{"compound": "HfGeO4", "space_group": "I-4m2", "system": "(100) surface plane, 5.7 Å film", "method": "HSE06@PBE", "calculated band gap [eV]": 4.26}
{"compound": "Cd", "space_group": "I4/mmm", "system": "(001) surface, 13.1 Å film", "method": "GGA-PBEsol", "calculated band gap [eV]": 0.00, "observed": "bulk Cd (P63/mmc): band gap = 0 eV (a metal, no gap)"}
{"compound": "LaSi2TaO8", "space_group": "I-4m2", "method": "GGA-PBEsol", "calculated band gap [eV]": 3.02}
{"compound": "WCrSi4", "space_group": "Cmmm", "method": "GGA-PBEsol", "calculated band gap [eV]": 0.00}
{"compound": "Pd2HgTe3", "space_group": "P-3m1", "method": "WC", "calculated band gap [eV]": 0.00}
{"compound": "Co2Fe", "system": "(0001)-cut slab, about 12 Å thick ({111} on the underlying cubic axes), with Pt for the outermost Co", "method": "GGA-PBE", "calculated band gap [eV]": 0.00}
{"compound": "HgCd2Cl6", "space_group": "C2/m", "system": "isolated sheet, 2 layers", "method": "PBEsol+D3(BJ)", "calculated band gap [eV]": 2.74}
{"compound": "nisbite (NiSb2)", "system": "(001) surface plane, 7.8 Å film", "method": "r2SCAN+rVV10", "calculated band gap [eV]": 0.00}
{"compound": "Al5Cu2", "space_group": "P-1", "system": "(010) surface plane, 17.0 Å film", "method": "WC", "calculated band gap [eV]": 0.00}
{"compound": "RuZrBa2O6", "space_group": "Fm-3m", "method": "GGA-PBE", "calculated band gap [eV]": 0.00}
{"compound": "α-Ga2O3", "space_group": "R-3c", "system": "(0001) surface plane, 9.0 Å film", "method": "HSE06@PBE", "calculated band gap [eV]": 4.62, "observed": "bulk Ga2O3 (α, corundum, R-3c): band gap = 5.1 eV"}
{"compound": "hieratite (K2SiF6)", "method": "HSE06@PBE", "calculated band gap [eV]": 9.90, "observed": "optical gap = 9.6 eV (powder, 7.3 K, exciton peak in synchrotron VUV luminescence excitation spectrum)"}
{"compound": "ordered SnS1.5Se0.5", "space_group": "Cm", "method": "PBE+D3", "calculated band gap [eV]": 0.97}
{"compound": "Sn3SeTe2", "space_group": "P-3m1", "system": "(11-20) surface plane, 6.7 Å film", "method": "HSE", "calculated band gap [eV]": 0.00}
{"compound": "InCs6As3", "space_group": "P21/m", "method": "HSE06@PBE", "calculated band gap [eV]": 1.16}
{"compound": "4H-ZnS", "space_group": "P63mc", "system": "(10-10) surface, 16.7 Å film", "method": "HSEsol", "calculated band gap [eV]": 2.85, "observed": "bulk ZnS (4H, P63mc): band gap = 3.85 eV"}